Calculated properties

According to DFT (PBEsol), In<sub>4</sub>NP<sub>2</sub>Sb [No. 115] (+6.75% shear strain between [001] and [100]) has a calculated band gap of 0.00 eV. According to WC, L12 Fe3Ni [Pm-3m] has a calculated band gap of 0.00 eV. At the HSE06 hybrid DFT level, 2H-WTe<sub>2</sub> shows a calculated band gap of 1.17 eV. As measured, WTe2 (1T') has a band gap of 0.06 eV (monolayer, film, epitaxial, approximate, spin-orbit gap, STS and ARPES). At the PBEsol+D3 level, ordered Sb<sub>2</sub>Se<sub>0.5</sub>Te<sub>2.5</sub> [No. 8] shows a calculated band gap of 0.00 eV. At the r2SCAN meta-GGA level, Bi<sub>3</sub>ZnN [No. 221] (on the lattice of Ir3ZnN) shows a calculated band gap of 0.00 eV. At the DFT (PBEsol) level, a 2D form of TaS<sub>2</sub> (on the lattice of TaSe2) shows a calculated band gap of 0.00 eV. According to GFN1-xTB (tight binding), GeSi<sub>6</sub>C<sub>7</sub> [No. 160] has a calculated band gap of 2.31 eV. At the HSE06@PBE level, C [No. 148] shows a calculated band gap of 4.67 eV. In the lab, C (phase not stated) shows a band gap of 5.5 eV (indirect). At the RPBE level, ordered Hf<sub>0.25</sub>Ti<sub>0.75</sub>O<sub>2</sub> [No. 12] (-1.6% uniaxial strain along [001]) shows a calculated band gap of 1.91 eV. At the DFT-LDA level, Sc<sub>2</sub>GaAlO<sub>6</sub> [No. 146] shows a calculated band gap of 4.67 eV. At the HSE06@PBE level, t-HfO<sub>2</sub> (-1.5% biaxial strain in the (001) plane) shows a calculated band gap of 6.44 eV. Measurements on unstrained HfO2 (phase not stated) find a band gap of 5.5 eV (approximate). At the DFT-LDA level, GaAlO3 [R3c] shows a calculated band gap of 3.90 eV. When GaAlO3 (alloy, R-3c) is measured, the band gap is 6.45 eV (film, XPS energy-loss onset). At the HSEsol level, cubic RbPbBr<sub>3</sub> [No. 221] (at 2 GPa) shows a calculated band gap of 1.84 eV. At the WC level, PbSnSTe [No. 160] (remark: doubtful: the gap is so narrow that the bands may be crossed or inverted) shows a calculated band gap of 0.14 eV. According to HSEsol, cubic perovskite CsCaCl<sub>3</sub> [No. 221] (+3% biaxial strain in the (110) plane, other dimensions held) has a calculated band gap of 6.27 eV. According to optB88-vdW, Ga<sub>2</sub>Al<sub>2</sub>PAs<sub>3</sub> [No. 115] (-0.5% biaxial strain in the (001) plane) has a calculated band gap of 1.20 eV. At the HSE06@PBE level, Lu2TaNbO8 [C222] (at 3 GPa) shows a calculated band gap of 4.28 eV. At the HSE06 hybrid DFT level, ordered Ge<sub>2.5</sub>Si<sub>0.5</sub>N<sub>4</sub> [No. 166] shows a calculated band gap of 3.47 eV. According to HSE06@PBE, ordered Cd<sub>0.75</sub>Zn<sub>0.25</sub>Te [No. 215] has a calculated band gap of 1.60 eV. According to DFT (PBEsol), MgCdZn<sub>2</sub>O<sub>4</sub> [No. 6] (+1.5% shear strain between [100] and [010]) has a calculated band gap of 0.68 eV. According to DFT-LDA, In<sub>2</sub>GaAlSb<sub>4</sub> [No. 25] (-2% uniaxial strain along [010]) (remark: doubtful: the gap is so narrow that the bands may be crossed or inverted) has a calculated band gap of 0.06 eV. At the r2SCAN meta-GGA level, TiO2 [P42/mnm] (on the lattice of GeO2) shows a calculated band gap of 2.37 eV. In the lab, unstrained TiO2 (rutile, P42/mnm) shows a band gap of 3.0 eV. At the DFT (PBEsol) level, La<sub>4</sub>InSnSi<sub>4</sub> [No. 83] (at 6 GPa) shows a calculated band gap of 0.00 eV. At the PBE+D3(BJ) level, Cu<sub>2</sub>BiSbS<sub>4</sub> [No. 11] shows a calculated band gap of 0.47 eV.